DFT results

Pb3HgSSe3 (Pm); r2SCAN; reciprocal of the direction-averaged inverse hole effective mass: 0.368 m_0; median energy of optical excitations: 3.586 eV
C10H11NTe (P-1), at 4 GPa; r2SCAN+D3(BJ); cell length a: 6.555 angstrom; b-axis lattice constant: 8.208 angstrom; c lattice constant: 8.336 angstrom; ρ_calc: 2.300 g/cm3; average nearest-neighbor distance: 1.166 angstrom; shortest bond length from C to its first coordination sphere: 1.069 angstrom [lab value: C10H11NTe (P-1): a = 7.886, b = 8.385, c = 9.336 Å (single crystal, 294 K, single-crystal X-ray diffraction, on the paper's own axes)]
C28H10F8Te4 (P21/c); LDA (remark: doubtful: it includes the strain energy of another functional's geometry); heat of formation: -0.13 eV per atom
MnN2O2 (P-3m1); r2SCAN+rVV10+SOC; highest spin moment of any atom: 2.971 μB; max. abs. orbital moment on a single atom: 0.016 μB
Sn2TeO5 (P-421c); SevenNet-0 (machine-learned potential); average volume per atom: 17.9 Å³/atom
VZnCd2Sn3 (C2/m); HSE12 (remark: not the ground state); calculated energy gap: 0.00 eV
In3ScO6 (R-3), applied [11-20]–[0001] shear of +3.6%; PBEsol; strain-induced change in total energy: 3.331 meV per atom; τ: 2.301 GPa
D0a TaNi3, +1% [100] uniaxial strain; mBEEF; density of electronic states g(E) within roughly 0.2 eV on either side of the Fermi level: 0.597 states/eV per atom
Mo8Ru (I4/mmm); SevenNet-0 (machine-learned potential); Voigt–Reuss–Hill shear modulus: 26.78 GPa; E_VRH: 77.64 GPa; elastic stiffness c11: 306.4 GPa; elastic stiffness c12: 230.7 GPa; elastic stiffness c13: 231.5 GPa; elastic stiffness c33: 311.9 GPa
AuAg6 (R-3m), pressurized to 7.5 GPa; GFN1-xTB (tight binding); average volume per atom: 18.1 Å³/atom
ordered Rb0.5Na0.5Cu2Cl2I (Pm); DSH; calculated energy gap: 5.06 eV
Nb5MnRh4 (P4/mmm); PET-OMat-S (machine-learned potential); heat of formation: -0.31 eV per atom
ScBiSe3 (P21/m); LDA; reciprocal of the direction-averaged inverse hole effective mass: 0.420 m_0
Ag4In3 (I4/mmm); PBEsol; average volume per atom: 19.4 Å³/atom
Hf2VSe4Te2 (C2/m), at 6 GPa; PBEsol+DMFT; largest local d moment surviving at long times in the paramagnet: 1.593 μB; highest instantaneous on-site magnetic moment of the d electrons: 2.267 μB; mass enhancement m*/m: 2.309
Hf2PtNiSi2 (R3m); B3LYP; calculated direct band gap: 2.313 eV